Calculated properties

cubic TiS2 (Fd-3m), -0.8% uniaxial strain along [001] | PET-MAD-S 1.6 (machine-learned potential) | cell volume per atom 19.5 Å3/atom [experimental value: unstrained TiS2 (C2/m): volume = 39.12 Å³/atom (diffraction)]
Cu2CaGeTe4 (I-4) | HSE06 | computed Eg 0.74 eV